ZnTe(1 1 0), slab thickness = 10.9 Å
functional: PBE+D3(BJ)
IP: 5.21 eV
experiment: ionisation energy 5.75 eV ((110) face)

scheelite LuVO4(0 0 1), slab thickness = 8.2 Å
functional: DFT-PBEsol
IP: 7.41 eV

orthorhombic GeS (Pnma, no. 62), two-dimensional (2D) nanosheet, 2 ML
functional: DFT (LDA)
IP: 5.23 eV
experiment: GeS (orthorhombic (GeS-type, Pnma)): ionisation energy 5.7 eV (photoemission)

Ga2AlPAs2(1 0 0) (I-4m2, no. 119), slab thickness = 7.9 Å
functional: DFT-r2SCAN
IP: 5.48 eV